Computed values

* Ge2Si (Imma): r²SCAN V/N 21.8 Å³ per atom
* Cu4OS3 (I-42m), at 7.5 GPa: HSE V/N 14.8 Å³ per atom
* BCuHg2S4 (I-4): r²SCAN E_f -0.33 eV/atom
* Al3AsGaP2Sb (Pmm2): GGA-PBEsol electron effective mass 0.27 m₀
* MgCd2S3 (P-3m1): PET-OMAD-S (machine-learned potential) bulk modulus B_0 78 GPa
* MgZnO2 (P-6m2), +1% biaxial strain in the (10-10) plane: r²SCAN calculated E_g^dir 2.467 eV; vs experimental value: MgZnO2 (alloy, P63mc): band gap = 4.5 eV (film)
* CrPdFe3Ni (R3m): PET-OMat-S (machine-learned potential) bulk modulus B_0 138 GPa
* LiMgPt2Sc2 (P-1): r²SCAN V/N 17.8 Å³ per atom
* Ba2PbF6 (Immm), +0.8% biaxial strain in the (010) plane: HSE a-axis lattice constant 4.372 Å, lattice constant b 6.078 Å, cell length c 13.06 Å, mass per unit volume 5.701 g/cm^3, mean nearest-neighbour (NN) spacing 2.620 Å, shortest Pb–neighbor distance in the first coordination shell 2.595 Å
* iron monoaluminide (Pm-3m): HSE near-Fermi-level density of states (DOS, window half-width ≈ 0.4 eV) 0.324 states/eV per atom, spin polarization around the Fermi energy -48.26 %, highest spin magnetic moment among all atomic sites 2.691 Bohr magnetons; vs experimental value: ordered moment = 0 μB (for Fe)
* CoNiPt2Si2 (R3m): SevenNet-0 (machine-learned potential) (remark: doubtful: it relaxed to a cell whose proportions differ from the given one's by over 8%) single-crystal elastic constant C44 9.27 GPa, ν_VRH 0.439, isotropic aggregate V_P 4.209 km/s, transverse acoustic velocity v_T in polycrystalline form 1.383 km/s, elastic Debye temperature θ_D 194.9 K
* Ag2Ba2In (Immm): OFR2 near-Fermi-level density of states (DOS, window half-width ≈ 0.2 eV) 0.661 states/eV per atom
* AlBa2ClO3 (P4/nmm): GGA-PBEsol static relative permittivity 14.5
* HfO2 (Pca21), -3% uniaxial strain along [010]: GGA-PBEsol (remark: without LO-TO splitting) highest optical phonon frequency at Γ 759 cm-1; vs experimental value: unstrained HfO2 (monoclinic, P21/c): highest zone-centre phonon = 774 cm⁻¹ (highest Raman-active mode, Raman spectroscopy)
* ordered AuIn0.5Al1.5 (P-4m2): MS2 V/N 19.3 Å³ per atom
* AgMg2Pt (P4/mmm): r²SCAN (remark: without LO-TO splitting) highest optical phonon frequency at Γ 287 cm-1